| formula | space group | functional | remark | result | experiment |
|---|---|---|---|---|---|
| rhombohedral Tm6SbO12 | R-3 | DFT-HSE06 | 4f moments left out | sizes of the largest moments within atomic spheres (O) 0.17 μB | - |
| orthorhombic TiAuGa | Cmcm | DFT-HSE06 | - | sizes of the largest moments within atomic spheres (Ti) 0.39 μB | - |
| orthorhombic Mn3VO6 | Cmc2_1 | DFT-HSE06 | - | sizes of the largest moments within atomic spheres (Mn) 4.18 μB | - |
| hexagonal VPO4 | P6_3mc | DFT-HSE06 | - | sizes of the largest moments within atomic spheres (V) 1.46 μB | VPO4 (Cmcm): ordered moment = 0.8 μB (for V, 2 K, neutron powder diffraction) |
| CaAg2RhF8 | P2/m | DFT-HSE06 | - | sizes of the largest moments within atomic spheres (Ag) 0.31 μB; sizes of the largest moments within atomic spheres (F) 0.10 μB | - |
| Li4ZnReO6 | C2 | DFT-HSE06 | - | sizes of the largest moments within atomic spheres (Re) 0.44 μB | - |
| orthorhombic CuN4S4Cl2 | Pnma | DFT-HSE06 | - | sizes of the largest moments within atomic spheres (Cu) 0.66 μB; sizes of the largest moments within atomic spheres (Cl) 0.14 μB | - |
| triclinic CuMn3Cr2(PO4)6 | P1 | DFT-HSE06 | - | sizes of the largest moments within atomic spheres (Mn) 3.25 μB; sizes of the largest moments within atomic spheres (Cr) 2.51 μB; sizes of the largest moments within atomic spheres (Cu) 1.15 μB; sizes of the largest moments within atomic spheres (O) 0.10 μB | - |
| tetragonal Ce2OsPt3Si4 | P-4m2 | DFT-HSE06 | - | sizes of the largest moments within atomic spheres (Ce) 0.97 μB | - |
| FeMoO4F | C2/c | DFT-HSE06 | - | sizes of the largest moments within atomic spheres (Fe) 4.07 μB | - |
| Rb2YbCuCl6 | Fm-3m | DFT-HSE06 | - | sizes of the largest moments within atomic spheres (Yb) 0.97 μB | - |
| monoclinic CeAsO3 | P2_1/m | DFT-HSE06 | - | sizes of the largest moments within atomic spheres (Ce) 0.96 μB | - |